Task: estimate the r2SCAN+rVV10 result for Ba3PtPo2 (P-3m1).
Answer: net magnetic moment 0.00 μB per atom

Task: estimate the DFT-r2SCAN result for V6IrSb (Pm-3).
Answer: net magnetic moment 0.00 μB per atom

Task: estimate the DFT-r2SCAN result for Hf4ZrTi (P-6m2) (remark: the magnetic order is undecided).
Answer: net magnetic moment 0.04 μB per atom

Q: What does DFT-r2SCAN give for Co9P (Cmcm)?
A: The net magnetic moment is 1.49 μB per atom.

Task: estimate the DFT-r2SCAN result for LiCu5O8 (I-4m2).
Answer: net magnetic moment 0.00 μB per atom

Q: What does DFT-r2SCAN give for Ba3WO6 (R-3c)?
A: The net magnetic moment is 0.00 μB per atom.

Task: estimate the DFT-r2SCAN result for GdPtGe (Pnma).
Answer: net magnetic moment 0.00 μB per atom

Task: estimate the DFT-r2SCAN result for K2ThO3 (P63/mcm).
Answer: net magnetic moment 0.00 μB per atom

Task: estimate the r2SCAN+D4 result for BrCl (Cmcm).
Answer: net magnetic moment 0.00 μB per atom

Q: What does r2SCAN+rVV10 give for CsNaVSe3 (Cmcm) (remark: the magnetic order is undecided)?
A: The net magnetic moment is 0.17 μB per atom.

Task: estimate the DFT-HSE06 result for K4BaO3 (Imm2).
Answer: net magnetic moment 0.00 μB per atom

Q: What does DFT-HSE06 give for BaMgAsF (P4/nmm)?
A: The net magnetic moment is 0.00 μB per atom.

Q: What does DFT-PBE give for MgRh6As4 (P-6m2)?
A: The net magnetic moment is 0.00 μB per atom.

Q: What does DFT-r2SCAN give for BaCoO2 (Imma)?
A: The net magnetic moment is 0.00 μB per atom.

Task: estimate the r2SCAN+D4 result for GeB2O3F2 (P31m).
Answer: net magnetic moment 0.00 μB per atom

Task: estimate the r2SCAN+rVV10 result for ThAs (Fm-3m).
Answer: net magnetic moment 0.00 μB per atom

Task: estimate the DFT-PBE result for Ca3Mg (Pm-3m).
Answer: net magnetic moment 0.00 μB per atom

Q: What does HSEsol give for Rb2AgGaBr6 (Fm-3m)?
A: The net magnetic moment is 0.00 μB per atom.

Q: What does DFT-r2SCAN give for NaAlP2 (I-4m2)?
A: The net magnetic moment is 0.00 μB per atom.

Task: estimate the DFT-r2SCAN result for TiCoAs2 (P-3m1).
Answer: net magnetic moment 0.32 μB per atom

Q: What does DFT-r2SCAN give for ScCuAg (P4/nmm)?
A: The net magnetic moment is 0.00 μB per atom.

Q: What does DFT-r2SCAN give for V2CoBe3 (R-3m)?
A: The net magnetic moment is 0.44 μB per atom.

Task: estimate the r2SCAN+rVV10 result for TiTa2Tc (P4mm).
Answer: net magnetic moment 0.00 μB per atom

Task: estimate the DFT-r2SCAN result for GdPt (Cmcm).
Answer: net magnetic moment 3.69 μB per atom
Experimentally, GdPt (Pnma) has a saturation moment per atom of 3.35 μB (polycrystal, 4.2 K, spontaneous magnetization).

Q: What does r2SCAN+rVV10 give for ThGe2O6 (C2/m)?
A: The net magnetic moment is 0.00 μB per atom.

Task: estimate the r2SCAN+U+rVV10 result for VBr4 (P-43m).
Answer: net magnetic moment 0.00 μB per atom

Q: What does DFT-r2SCAN give for LiLaO2 (P21/c)?
A: The net magnetic moment is 0.00 μB per atom.

Q: What does DFT-r2SCAN give for LaHgCd (P6/mmm)?
A: The net magnetic moment is 0.07 μB per atom.

Task: estimate the r2SCAN+U result for CoSi2O5 (Cccm) (remark: the magnetic order is undecided).
Answer: net magnetic moment 0.38 μB per atom

Q: What does DFT-PBE give for SmRu (Pnma) (remark: 4f moments left out)?
A: The net magnetic moment is 0.00 μB per atom.

Q: What does r2SCAN+rVV10 give for Fr2CsTe2 (Pnma)?
A: The net magnetic moment is 0.00 μB per atom.

Q: What does DFT-r2SCAN give for KBiF4 (I41/amd)?
A: The net magnetic moment is 0.00 μB per atom.